Task: estimate the DFT-PBEsol result for tantalum replacing gadolinium in anti-ThCr2Si2-type Gd2BiO2 (10% Ta doping).
Answer: lattice constant a 3.860 Å, lattice constant c 12.99 Å, mean distance from the doped site to its 4 nearest neighbours 1.984 Å and change in volume per atom -4.295 %

Task: estimate the hybrid DFT (HSE06) result for sulfur replacing oxygen (site 7 of 8) in AgNb3O8 (No. 8) (6.25% S doping).
Answer: lattice constant a 13.41 Å, lattice constant b 3.883 Å, lattice constant c 7.312 Å, mean distance from the doped site to its 3 nearest neighbours 2.433 Å and change in volume per atom 5.054 %

Task: estimate the DFT (r2SCAN) result for Y5BSe4 (I4/m).
Answer: lattice constant a 9.044 Å and lattice constant c 5.689 Å

Task: estimate the DFT-PBEsol result for cobalt replacing manganese (6-fold site) in Mn5NiS8 (No. 119) (substituted fraction x = 1/10).
Answer: lattice constant a 6.691 Å, lattice constant c 9.460 Å, mean distance from the doped site to its 6 nearest neighbours 2.251 Å and change in volume per atom -0.696 %

Task: estimate the DFT (r2SCAN) result for ZrTi2Nb6 (No. 12).
Answer: lattice constant a 9.968 Å, lattice constant b 4.659 Å, lattice constant c 7.307 Å, density 7.495 g/cm³, mean distance to the nearest neighbour 2.793 Å and β of the conventional cell 103.6 °

Task: estimate the DFT-PBEsol result for an iridium substitutional in hcp Fe (substituted fraction x = 1/36) (remark: doubtful).
Answer: lattice constant a 2.441 Å, lattice constant c 3.870 Å, mean distance from the doped site to its 12 nearest neighbours 2.458 Å and change in volume per atom 1.737 %

Task: estimate the r²SCAN+rVV10 result for AgNCO (No. 11).
Answer: lattice constant a 3.275 Å, lattice constant b 6.109 Å and lattice constant c 5.609 Å
As measured, it has a = 5.474, b = 6.378, c = 3.417 Å (neutron powder diffraction, on the paper's own axes).

Q: What does DFT (r2SCAN) give for sulfur replacing iodine in Cu2HgI4 (No. 111) (substituted fraction x = 1/16)?
A: The lattice constant a is 6.044 Å, the lattice constant c is 6.274 Å, the mean distance from the doped site to its 3 nearest neighbours is 2.265 Å and the change in volume per atom is -2.626 %.

Q: What does DFT (r2SCAN) give for Sc7As2Te2 (No. 44)?
A: The lattice constant a is 3.865 Å, the lattice constant b is 14.38 Å and the lattice constant c is 8.749 Å.

Task: estimate the DFT-PBEsol result for copper replacing aluminum in D03 Fe3Al (substituted fraction x = 1/8).
Answer: lattice constant a 5.656 Å, mean distance from the doped site to its 8 nearest neighbours 2.423 Å and change in volume per atom -0.100 %

Q: What does DFT (r2SCAN) give for Ca2RhPt3Ga4 (No. 115)?
A: The lattice constant a is 4.237 Å and the lattice constant c is 10.31 Å.

Q: What does DFT (r2SCAN) give for antimony replacing indium in CuAu-ordered CuInS2 (6.25% Sb doping)?
A: The lattice constant a is 3.942 Å, the lattice constant c is 5.498 Å, the mean distance from the doped site to its 4 nearest neighbours is 2.649 Å and the change in volume per atom is 0.676 %.